Simulation summary

| Compound | Space group | Functional | Remark | Mean atomic volume [Å³ per atom] | measured |
|---|---|---|---|---|---|
| cubic perovskite barium ruthenate | #221 | GGA-PBEsol | doubtful | 12.6 | BaRuO3 (R-3m): volume 13.78 Å³/atom (diffraction) |